Simulation summary

1. TiWO<sub>4</sub> [Pmn2<sub>1</sub>, orthorhombic], (001) plane strained biaxially by +2%: PET-OMAD-S (machine-learned potential) volume 10.9 Å³/atom
2. Pt<sub>2</sub>TiSe<sub>6</sub> [P-3m1, trigonal]: GFN1-xTB (tight binding) volume 18.7 Å³/atom
3. CoRh [R-3m, rhombohedral], (0001) plane strained biaxially by +1.5%: DFT-PBE volume 13.1 Å³/atom
4. AlTa<sub>3</sub>C<sub>2</sub> MAX phase: DFT-PBEsol volume 13.1 Å³/atom; vs experiment: volume = 13.32 Å³/atom (293 K, diffraction)